Calculated properties

| crystal | space group | method | remark | result | measured |
|---|---|---|---|---|---|
| BaV₂O₄ | No. 11 | r2SCAN | - | max. atomic moment 1.43 Bohr magnetons; μ_0M_s 0.00 T; energy gain of the FM state over the most stable alternative spin configuration -36 meV per magnetic atom | - |
| Mn₂SbN₃ | No. 38 | PBE | - | max. atomic moment 3.08 Bohr magnetons; μ_0M_s 0.35 T; abs(P(EF)) 0.0 %; energy gain of the FM state over the most stable alternative spin configuration 19 meV per magnetic atom | - |
| BaCoSi₂O₆ | No. 113 | r2SCAN+U | the magnetic order is undecided | max. atomic moment 2.54 Bohr magnetons; μ_0M_s 0.00 T; energy gain of the FM state over the most stable alternative spin configuration -0.4 meV per magnetic atom | - |
| Yb2O3 | R-3c | r2SCAN+rVV10 | - | max. atomic moment 0.94 Bohr magnetons; μ_0M_s 0.34 T; energy gain of the FM state over the most stable alternative spin configuration 1 meV per magnetic atom | Yb2O3 (Ia-3): ordered moment 1.05 μB (for Yb, 1.25 K, site I) |
| CsTcO(OH)F₂ | No. 62 | HSE06 | - | max. atomic moment 1.57 Bohr magnetons; μ_0M_s 0.00 T; energy gain of the FM state over the most stable alternative spin configuration -159 meV per magnetic atom | - |
| delafossite cuprous ferrite | - | r2SCANh | - | max. atomic moment 3.99 Bohr magnetons; μ_0M_s 0.00 T; energy gain of the FM state over the most stable alternative spin configuration -1 meV per magnetic atom | ordered moment 4.4 μB (for Fe, by neutron diffraction), saturation moment per atom 1.25 μB (delafossite, rhombohedral, powder, in a saturating field, 8 K, pulsed-field magnetization) |
| Cr₄Re₂B₃ | No. 140 | r2SCAN | - | max. atomic moment 1.19 Bohr magnetons; μ_0M_s 0.00 T; abs(P(EF)) 0.0 %; energy gain of the FM state over the most stable alternative spin configuration -9 meV per magnetic atom | - |
| CsMnFeSe3 | C2/m | r2SCAN+rVV10 | - | max. atomic moment 3.83 Bohr magnetons; μ_0M_s 0.00 T; energy gain of the FM state over the most stable alternative spin configuration -426.1 meV per magnetic atom | - |
| Fe3PdC | Pm-3m | r2SCAN | - | max. atomic moment 2.69 Bohr magnetons; μ_0M_s 1.76 T; abs(P(EF)) 63 %; energy gain of the FM state over the most stable alternative spin configuration 30 meV per magnetic atom | - |
| CoMn₂O₅(OH) | No. 4 | r2SCAN+rVV10 | - | max. atomic moment 2.38 Bohr magnetons; μ_0M_s 0.00 T; energy gain of the FM state over the most stable alternative spin configuration -35 meV per magnetic atom | - |
| Cr₃V₃O₁₀ | No. 2 | r2SCAN+U | - | max. atomic moment 2.44 Bohr magnetons; μ_0M_s 0.00 T; energy gain of the FM state over the most stable alternative spin configuration -2.5 meV per magnetic atom | - |
| CaLa₃Bi₂ | No. 71 | r2SCAN | - | max. atomic moment 0.16 Bohr magnetons; μ_0M_s 0.06 T; abs(P(EF)) 9 %; energy gain of the FM state over the most stable alternative spin configuration 2 meV per magnetic atom | - |
| Mg₄VO₅ | No. 87 | r2SCAN+U | - | max. atomic moment 2.20 Bohr magnetons; μ_0M_s 0.00 T; energy gain of the FM state over the most stable alternative spin configuration -41 meV per magnetic atom | - |
| Tl₂Co₃S₄ | No. 72 | r2SCAN+rVV10 | - | max. atomic moment 2.07 Bohr magnetons; μ_0M_s 0.00 T; energy gain of the FM state over the most stable alternative spin configuration -132 meV per magnetic atom | - |
| Li₃Mn₂NiP₃ | No. 129 | r2SCAN | - | max. atomic moment 3.64 Bohr magnetons; μ_0M_s 0.00 T; abs(P(EF)) 0.0 %; energy gain of the FM state over the most stable alternative spin configuration -540 meV per magnetic atom | - |
| GdRuAl₄ | No. 63 | r2SCAN | - | max. atomic moment 7.13 Bohr magnetons; μ_0M_s 0.00 T; abs(P(EF)) 0.0 %; energy gain of the FM state over the most stable alternative spin configuration -19 meV per magnetic atom | - |
| ThV₂Si₂C | No. 123 | r2SCAN | the magnetic order is undecided | max. atomic moment 0.46 Bohr magnetons; μ_0M_s 0.00 T; abs(P(EF)) 0.0 %; energy gain of the FM state over the most stable alternative spin configuration -1 meV per magnetic atom | - |
| Mg₂Mn₃O₈ | No. 166 | r2SCAN+U | - | max. atomic moment 2.64 Bohr magnetons; μ_0M_s 0.79 T; energy gain of the FM state over the most stable alternative spin configuration 1 meV per magnetic atom | - |
| Cd4ZnFe2O7 | C2/m | r2SCAN+U | - | max. atomic moment 3.43 Bohr magnetons; μ_0M_s 0.00 T; energy gain of the FM state over the most stable alternative spin configuration -22 meV per magnetic atom | - |
| MnNiP | F-43m | r2SCAN | - | max. atomic moment 3.62 Bohr magnetons; μ_0M_s 1.16 T; abs(P(EF)) 100 % | - |
| Fe₃Co₂Si₃ | No. 193 | PBE | - | max. atomic moment 1.80 Bohr magnetons; μ_0M_s 0.76 T; abs(P(EF)) 42 %; energy gain of the FM state over the most stable alternative spin configuration 64 meV per magnetic atom | - |
| Co₃Ni₂Rh | No. 189 | r2SCAN+rVV10 | - | max. atomic moment 2.02 Bohr magnetons; μ_0M_s 1.40 T; abs(P(EF)) 40 %; energy gain of the FM state over the most stable alternative spin configuration 153 meV per magnetic atom | - |
| UPt₂ | No. 63 | r2SCAN | - | max. atomic moment 1.89 Bohr magnetons; μ_0M_s 0.00 T; abs(P(EF)) 0.0 %; energy gain of the FM state over the most stable alternative spin configuration -15 meV per magnetic atom | - |
| Ba₃FeNb₂O₉ | No. 164 | r2SCAN+U | - | max. atomic moment 3.51 Bohr magnetons; μ_0M_s 0.00 T; energy gain of the FM state over the most stable alternative spin configuration -2 meV per magnetic atom | - |